SOGGA gives Ni8As2P (space group C2/m) (remark: doubtful: it includes the strain energy of another functional's geometry) an E_form of -0.4 eV per atom.
GGA-PBEsol predicts that CaSnO₃ (calcium stannate) (space group R-3, No. 148) (+0.75% shear strain between [1-100] and [11-20]) has an optical transition energy (median) of 8.513 eV, a strain energy of 0.145 meV per atom and a shear stress of 0.442 GPa.
GGA-PBEsol gives a sheet of In3GaTe4 (+1.5% uniaxial strain along a shortest lattice vector) a computed Eg^dir of 1.373 eV.
PBEsol+DMFT predicts that Co₄FeCr₃ (space group I4/mmm, No. 139) (-3% biaxial strain in the (001) plane) has a long-time d-shell moment in the paramagnet (maximum over sites) of 0.516 Bohr magnetons, a largest instantaneous d-shell magnetic moment of 1.985 Bohr magnetons and a quasiparticle mass enhancement 1/Z of 1.481.
r²SCAN gives Sc5Cu4Al (space group P4/mmm) an elastic stiffness constant C33 of 128.9 GPa, an elastic stiffness constant C44 of 61.35 GPa, a Hill-averaged Poisson ratio of 0.287, a polycrystalline P-wave velocity of 5.638 km s⁻¹, a polycrystalline shear wave velocity of 3.080 km s⁻¹ and a Debye temperature ΘD from the average sound velocity of 394.2 K.
r²SCAN gives AcLaBa₂O₄Br₂ (space group Amm2, No. 38) an E_form of -3.2 eV per atom.
HSE06+D3(BJ) gives C₆H₁₀Cl₄N₄Pt (space group P-1, No. 2) a computed Eg^dir of 3.965 eV.
HSE06 predicts that Sb₂Ga₃P₄As (space group R3m, No. 160) has a computed energy gap of 0.0 eV.
PET-MAD-S 1.6 (machine-learned potential) gives Hf₁₀Si₆C (space group P-31m, No. 162) a cell volume per atom of 17 Å³/atom.
r²SCAN predicts that chalcopyrite magnesium silicon phosphide (-3% uniaxial strain along [110]) has a computed Eg^dir of 1.743 eV. In experiments on unstrained MgSiP2 (chalcopyrite, I-42d), the band gap is 2.34 eV (UV-vis-NIR transmittance).
TM gives PtCu (space group Pmma, No. 51) a DOS within ~0.2 eV of EF of 0.800 states/eV per atom.
GGA-PBEsol predicts that Pd2PtCd2O8 (space group C2/m) has an optical transition energy (median) of 3.817 eV.
DD-r2SCANH gives CuGdO₂ (space group R-3m, No. 166) a total magnetic moment per atom of 1.8 μB per atom.
GGA-PBEsol gives Nb3Ru5Ir4 (space group Pmmm) (on the lattice of Nb3Ru5Co4) a Debye temperature ΘD from the average sound velocity of 526.1 K.
HSE06 predicts that SnPb₃MgTe₅ (space group R3m, No. 160) has a computed energy gap of 0.9 eV.
TM predicts that C₂₆H₁₂S₈ (space group P-1, No. 2) (remark: doubtful) has an electron effective mass m* of 3.14 m_e.
rVV10 gives In₇Ag₂LaCa₂ (space group R-3m, No. 166) a DOS within ~0.4 eV of EF of 0.458 states/eV per atom.
HSE06 gives 36H-SiC (space group P3m1) (-0.75% biaxial strain in the (0001) plane) a computed energy gap of 2.7 eV. When unstrained SiC (6H, P63mc) is measured, the band gap is 2.9 eV.
LDA gives NaSeO₂F (space group P2₁/m, No. 11) (remark: doubtful: it includes the strain energy of another functional's geometry) an E_form of -1.5 eV per atom.
GGA-PBEsol predicts that PdNiFe₂Te₈ (space group C2/m, No. 12) (on the lattice of Fe2PdPtTe8) has a DOS within ~0.4 eV of EF of 0.754 states/eV per atom, a spin polarisation in the vicinity of the Fermi level of -33.78 % and a largest atomic spin magnetic moment of 0.823 Bohr magnetons.
PET-OMat-S (machine-learned potential) gives AuNiBa₆ (space group P-31c, No. 163) (remark: without LO-TO splitting) a maximum zone-center phonon frequency (no LO-TO splitting) of 106 cm⁻¹.
HSE06 predicts that Pb3Si5C6Ge2 (space group P3m1) has a computed energy gap of 0.0 eV.
LDA gives Ga₂In₃P₂Sb₃ (space group C2, No. 5) (remark: doubtful: it includes the strain energy of another functional's geometry) an E_form of -0.2 eV per atom.
GGA-PBEsol predicts that Ni₄PtPdB₂ (space group Amm2, No. 38) (+0.8% biaxial strain in the (001) plane) has a DOS within ~0.2 eV of EF of 0.679 states/eV per atom, a strain energy of 1.229 meV per atom and a mean in-plane stress (negative in compression) of 2.361 GPa.
r²SCAN predicts that ZrCrAl6 (space group P4/mmm) has a total magnetic moment per atom of 0.3 μB per atom.
r²SCAN gives Y4Co2Sn5 (space group C2/m) (+1% biaxial strain in the (010) plane) a cell length a of 13.95 angstrom, a length of lattice vector b of 4.390 angstrom, a c-axis lattice parameter of 10.68 angstrom, a density ρ of 6.868 g/cc, an average nearest-neighbor distance of 2.758 angstrom and a shortest center-to-vertex distance in the Y coordination polyhedron of 3.035 angstrom.
MS-PBEl predicts that W₂Ca₂N₅ (space group C2/m, No. 12) (on the lattice of Sr2W2N5) has a computed energy gap of 0.0 eV.
rev-vdW-DF2 gives ZnGeIn₂O₅ (space group P3m1, No. 156) (remark: without LO-TO splitting) a maximum zone-center phonon frequency (no LO-TO splitting) of 492 cm⁻¹.
OFR2 predicts that Ag2FeCuP2O8 (space group P-4) has a total magnetic moment per atom of 0.4 μB per atom.
vdW-DF-C09 predicts that Zr₄MgN₅ (space group Immm, No. 71) (+3% biaxial strain in the (001) plane) has a DOS within ~0.2 eV of EF of 0.260 states/eV per atom.
GGA-PBEsol predicts that Ni10HgAu (space group C2/m) (+4.5% shear strain between [010] and [100]) has an average nearest-neighbor distance of 2.445 angstrom, a shortest center-to-vertex distance in the Au coordination polyhedron of 2.495 angstrom and a distance from Au to its farthest first-shell neighbor of 2.610 angstrom.
TASK predicts that PrKS₂ (space group R-3m, No. 166) has a total magnetic moment per atom of 0.5 μB per atom.